Task: estimate the LAK result for strontium fluorotitanate (No. 225) (remark: doubtful: it includes the strain energy of another functional's geometry).
Answer: formation enthalpy -4.0 eV/atom

Task: estimate the r²SCAN result for InAg (No. 221).
Answer: theoretical density 8.923 g cm⁻³, mean distance to the closest neighbouring atom 2.997 Å, unit cell dimension a 3.461 Å and shortest distance between silver and a neighbouring atom 2.997 Å

Q: What does PET-OMat-S (machine-learned potential) give for Al₄RhCo (No. 65) (remark: without LO-TO splitting)?
A: The highest phonon wavenumber at q = 0 (without LO–TO splitting) is 422 1/cm.

Q: What does HSE06 give for Ni₃W (No. 223)?
A: The Poisson's ratio (Hill) is 0.369, the polycrystalline P-wave velocity is 5.405 km s⁻¹, the isotropic aggregate V_S is 2.461 km s⁻¹ and the Debye temperature from elastic constants is 364.2 K.

Q: What does revTPSS give for HFeOSe (Pm) (-3% biaxial strain in the (010) plane)?
A: The electronic DOS in a window of about ±0.2 eV centered on the Fermi energy is 0.318 states/eV per atom and the highest spin moment of any atom is 3.580 Bohr magnetons.

Task: estimate the HSE06+BSE result for magnesium metaborate (No. 87).
Answer: lowest direct exciton binding energy 1.035 eV and n_BSE(589 nm) 1.671
Measurements on MgB2O4 (phase not stated) find a refractive index of 1.66 (at 589 nm, greatest principal value).

Task: estimate the PBEsol result for Mn3Pt (Pm-3n) (remark: not the ground state).
Answer: V/N 12 Å^3/atom
Measurements on Mn3Pt (Pm-3m) find a volume of 14.08 Å³/atom (diffraction).

Q: What does PBEsol give for Pt (Fm-3m) (-3.6% uniaxial strain along [001])?
A: The electronic DOS in a window of about ±0.2 eV centered on the Fermi energy is 1.785 states/eV per atom, the avg. Fermi velocity v_F is 4.230 10⁵ m/s, the E_strain is 7.370 meV/atom and the stress along the uniaxial loading direction (positive for tension) is -4.243 GPa.

Q: What does SevenNet-0 (machine-learned potential) give for AuV₂ (No. 12) ((100) in-plane biaxial strain of +1%, no out-of-plane cell relaxation)?
A: The E_strain is 3.291 meV/atom and the average in-plane stress (σ_xx + σ_yy)/2 (tensile > 0) is 3.406 GPa.

Q: What does SevenNet-0 (machine-learned potential) give for NaK₂P (No. 194)?
A: The lowest ω_opt(Γ) (< 0 if imaginary) is 67.20 1/cm.

Task: estimate the MACE-MPA-0 (machine-learned potential) result for VPd4Si5 (P3m1) (remark: without LO-TO splitting).
Answer: highest phonon wavenumber at q = 0 (without LO–TO splitting) 321 1/cm

Task: estimate the PET-OMat-S (machine-learned potential) result for AlInNa₂S₄ (No. 82).
Answer: V/N 25 Å^3/atom